Calculated properties

Crystal  Space group  Case  Functional  Remark  Result  lab value
TiIr intermetallic  #123  +1.6% [110] uniaxial strain, lateral dimensions fixed  MN15-L  -  density of states within about 0.2 eV of the Fermi level 0.929 states/eV per atom; mean Fermi velocity 4.331 10⁵ m/s  -
arsenic trisulfide (As₂S₃)  #2  +1% strain applied along the [010] axis  HSE06+D3  -  theoretical smallest direct gap 3.093 eV; energy relative to the unstrained cell 0.128 meV/atom; uniaxial stress, positive in tension 0.179 GPa  unstrained As2S3 (phase not stated): smallest direct gap = 2.9 eV (single crystal, 10 K, strong direct-transition edge, optical absorption)
C14H14I2N2OZn  P-1  -  evGW0@r²SCAN  -  theoretical band gap 4.36 eV  -
CoPt3GeSi3  Pm  -  MACE-MPA-0 (machine-learned potential)  -  volume 14.8 Å³/atom  -
KCdBiBr6  P312  -  PBEsol  -  volume 35.8 Å³/atom  -
As1 Hf1 P1 Zr1  #187  -  PET-MAD-S 1.6 (machine-learned potential)  without LO-TO splitting  top optical phonon 388 cm-1  -
AgBC4PN3  R3m  +1.2% uniaxial strain along [11-20]  PET-OMat-S (machine-learned potential)  -  volume 20.9 Å³/atom  -
MnCoP₂ (manganese cobalt phosphide)  #123  at a pressure of 6 GPa  r2SCAN  -  density 7.075 g/cm³; mean distance to the nearest neighbour 2.378 Å; mean distance from the P site to its 2 nearest neighbours 2.378 Å  -
Y4O4IBr3  I4mm  -  rev-vdW-DF2  -  theoretical band gap 4.09 eV  -
Pb₂HfZrO₆ (lead hafnium zirconium oxide)  #123  -  rSCAN  -  theoretical band gap 2.84 eV  -
Al3 Ga3 N4 P2  #156  -3% strain applied along the [112̄0] axis  HSE06  -  density of states within about 0.4 eV of the Fermi level 0.029 states/eV per atom  -
TaTiS2Se2  -  sheet  PBEsol  doubtful  net moment 0.07 μB/atom  -
hexagonal cadmium selenide  -  +2.4% strain applied along the [11̄00] axis  MACE-MPA-0+D3(BJ) (machine-learned potential)  -  volume 29.1 Å³/atom  unstrained CdSe (P63mc): volume = 28.05 Å³/atom (diffraction)
KAgO2  Pmmm  -2% biaxial strain in the (001) plane  AM05  -  hole mass (harmonic mean over directions) 1.665 m_e; energy relative to the unstrained cell 4.947 meV/atom; mean in-plane stress, positive in tension -2.518 GPa  -
lead(II) oxide (PbO)  #225  with the lattice vectors of BaO  HSE06  -  theoretical band gap 0.62 eV  unstrained PbO (phase not stated): band gap = 1.9 eV (298 K)
Sr₂Au₆Sn intermetallic  #12  -  HSE06  -  energy of formation -0.50 eV/atom  -
BeZn3S2Se2  R3m  -  PBEsol  -  bulk modulus 75 GPa  -
TaW₂Cu intermetallic  #225  -  PBEsol  -  energy of formation 0.44 eV/atom  -
Pt2NiZn  I4/mmm  spins ferromagnetic  PBEsol  -  net moment 0.24 μB/atom  -
Mo4Au3O12  Im-3  -2% biaxial strain in the (001) plane  r2SCAN  -  density of states within about 0.4 eV of the Fermi level 0.292 states/eV per atom; energy relative to the unstrained cell 14.51 meV/atom; mean in-plane stress, positive in tension -9.701 GPa  -
2H-niobium diselenide  -  -  GFN1-xTB (tight binding)  doubtful: a label or description may not fit the structure that was computed  density of states within about 0.2 eV of the Fermi level 1.511 states/eV per atom; energy relative to the octahedral (1T) structure 20.40 meV/atom  -
C₁₄H₂₄Ge₂  #12  -  MVS  doubtful  mean electron mass 2.61 m_e  -
Ge3 N4 O2 Si1  #1  biaxially strained by +4.5% in the (001) plane  PBEsol  -  mean electron mass 0.35 m_e  -
Zr₄Ir₂Co intermetallic  #166  -  PET-OMat-S (machine-learned potential)  -  elastic constant C44 40.53 GPa; Poisson's ratio (Hill average) 0.394; longitudinal speed of sound in a polycrystal 4.472 km/s; transverse speed of sound in a polycrystal 1.873 km/s; elastic Debye temperature 235.0 K  -